DFT results

compound & symmetry & theory & calculated electronic band gap [eV] & experimental value \\
\hline
rutile-type SiO₂ & - & PBE0@PBE & 7.91 & optical gap 8.75 eV (single crystal, 290 K, optical absorption threshold) \\
ordered Hf₀.₅Zr₀.₅Se₂ & #115 & GW (G0W0 from PBE) & 0.75 & - \\
La1 Mg1 O4 Y1 & #107 & LDA (VWN) & 2.67 & - \\
Ca2InTaO6 & P4/mmm & HSEsol & 2.42 & - \\